crystal & space group & theory & remark & result & experiment \\
\hline
Pnma IrSi(011) on Imma MgB7(011) & - & r²SCAN+rVV10 & - & shortest distance across 1.96 Å; interface dipole -0.0940 eV & - \\
C49 HfSi2 & - & r²SCAN & - & magnetic moment 0.00 μB/atom & - \\
InTe(111)/GeSe(100) & - & r²SCAN+rVV10 with HSE06 band edges & this method failed a lab check: a barrier's change between two metals on one substrate & electron barrier 0.736 eV; hole barrier 0.596 eV & - \\
P63/mmc V2AlC(0001) on P63/mmc Ru(10-11) & - & r²SCAN+rVV10 & - & work of separation 6.30 J/m²; shortest distance across 2.34 Å; contact potential -0.218 eV & - \\
Os(10-10)/NbBO4(110) stack & - & r²SCAN+rVV10 & - & shortest distance across 2.05 Å; interface dipole -1.28 eV & - \\
Ti2AlN(0001)/PtSi(011) stack & - & r²SCAN+rVV10 & - & work of separation 3.97 J/m²; shortest distance across 2.42 Å; contact potential -0.138 eV & - \\
SrNi9P5 & P63/mmc & r²SCAN & - & formation energy -0.70 eV/atom & - \\
B6P(01-12)/Ba2TiO4(010) stack & - & r²SCAN+rVV10 & - & work of separation 1.03 J/m²; shortest distance across 1.40 Å; interface dipole 2.18 eV & - \\
PrH2(111)/MgBr2(0001) stack, coincidence cell 2 & - & r²SCAN+rVV10 & - & shortest distance across 2.93 Å; interface dipole 0.452 eV & - \\
Li3P(0001) deposited on CeO2(111) & - & r²SCAN+rVV10 with HSE06 band edges & - & valence offset (film less substrate) 2.38 eV; conduction offset (film less substrate) 0.183 eV & - \\
calcite-type AlBO3 & - & r²SCAN & - & bulk modulus 227 GPa & bulk modulus = 207.2 GPa (synchrotron powder XRD in a diamond anvil cell at room temperature) \\
Pb(110)/Ag3PO4(110) stack & - & r²SCAN+rVV10 & this method failed a lab check: work of separation & work of separation 1.16 J/m² & - \\
Fm-3m NiSi2(110) on I4/mmm Ba2SnO4(001) & - & r²SCAN+rVV10 & this method failed a lab check: work of separation & work of separation 0.849 J/m² & - \\
MoSi2N4 monolayer/ZrN(100) & - & r²SCAN+rVV10 & - & unrelaxed work of separation 0.687 J/m²; spacing 2.97 Å; work function of the contact 2.22 eV; change of vacuum level on adding the sheet 1.12 eV & - \\
ZrO2–BiTi interface & - & r²SCAN & a learned potential made the glass; this method failed a lab check: effective work function on HfO₂ & effective work function 3.91 eV & - \\
P42/mnm SnO2(110) on P63mc ZnO(10-10) & - & r²SCAN+rVV10 with HSE06 band edges & - & valence offset (film less substrate) -1.29 eV; conduction offset (film less substrate) -0.960 eV & the interface of ZnO with SnO2: valence band offset = 0 eV (in size) \\
bilayer with MgAl2Se4 on top of SnSe2 & - & r²SCAN+rVV10 & unreliable, as it has next to no gap & binding energy 11.8 meV/Å²; spacing 3.67 Å; interface dipole -0.256 eV & - \\
RbSmO2(0001) deposited on CuGaS2(101), coincidence cell 2 & - & r²SCAN+rVV10 with HSE06 band edges & 4f levels left out & valence offset (film less substrate) 1.25 eV; conduction offset (film less substrate) 3.95 eV & - \\
MgAl2Se4(0001) deposited on CaZnF4(112) & - & r²SCAN+rVV10 with HSE06 band edges & - & valence offset (film less substrate) 4.72 eV; conduction offset (film less substrate) -1.15 eV & - \\
monoclinic Fe7GaAl4 & Cm & r²SCAN & - & volume 12.7 Å³/atom & - \\
VRh3(110)/TaAs2(100) stack & - & r²SCAN+rVV10 & - & work of separation 4.01 J/m²; shortest distance across 2.34 Å; contact potential -0.567 eV & - \\
PdTe2(0001)/CaMg2N2(0001) stack & - & r²SCAN+rVV10 & - & shortest distance across 2.97 Å; interface dipole 1.60 eV & - \\
Ni3Si(110)/Sr2Nb2O7(010) stack & - & r²SCAN+rVV10 & - & shortest distance across 1.90 Å; interface dipole 0.655 eV & - \\
BaO(100)/RbF(100) stack & - & r²SCAN+rVV10 & - & work of separation 0.713 J/m²; shortest distance across 2.79 Å; interface dipole 0.720 eV & - \\